Computed values

## Ca4AgSnN2 in Amm2
GGA-PBEsol results
mean atomic volume: 20.7 Å³/atom

## Mg2RuAl in P63/mmc
TM results
mean atomic volume: 17.3 Å³/atom

## C42H24N16Te2 in P-1
r2SCAN+D3(BJ) results
mean atomic volume: 11.9 Å³/atom

## Sr2CuGaO3S in P4/nmm
r²SCAN results
mean atomic volume: 14.7 Å³/atom

## Cu2CdSnS4 in C2
MACE-MPA-0 (machine-learned potential) results
mean atomic volume: 21.8 Å³/atom

## Li4Sr4As3P in Pm, at 2 gigapascals
r²SCAN results
mean atomic volume: 21.8 Å³/atom

## Pb2HgSe2Te in Cm
r²SCAN results
mean atomic volume: 31.2 Å³/atom

## W3TaSi8 in Cmmm
GGA-PBEsol results
mean atomic volume: 13.7 Å³/atom

## zircon (ZrSiO4)
DFT-LDA results
mean atomic volume: 10.7 Å³/atom
lab value: volume 10.90 Å³/atom (diffraction)

## Pd3S in Cmcm, +3% [100] uniaxial strain
GGA-PBEsol results
mean atomic volume: 15.1 Å³/atom

## BiNbO4 (bismuth niobate) in Cmc2_1, +1.5% (001) biaxial strain
HSE results
mean atomic volume: 14.2 Å³/atom
lab value: unstrained BiNbO4 (P-1): volume 13.55 Å³/atom (diffraction)

## Cu3SbSe4 in I-42m, +1% [001] uniaxial strain
GGA-PBEsol results
mean atomic volume: 22.1 Å³/atom
lab value: unstrained Cu3SbSe4 (I-42m): volume 22.59 Å³/atom (diffraction)

## SrSnZr2O6 in R3, at 8 GPa
PET-OMAD-S (machine-learned potential) results
mean atomic volume: 13.2 Å³/atom

## Bi2O3 in R3m
r2SCAN+D3(BJ) results
mean atomic volume: 18.3 Å³/atom
lab value: Bi2O3 (P-421c): volume 16.91 Å³/atom (diffraction)

## CsNa2TaSe3O in Cm, at 1 gigapascals
GGA-PBEsol results
mean atomic volume: 26.9 Å³/atom

## VGe2 (vanadium digermanide) in I4/mmm
vdW-DF3-opt1 results
mean atomic volume: 14.4 Å³/atom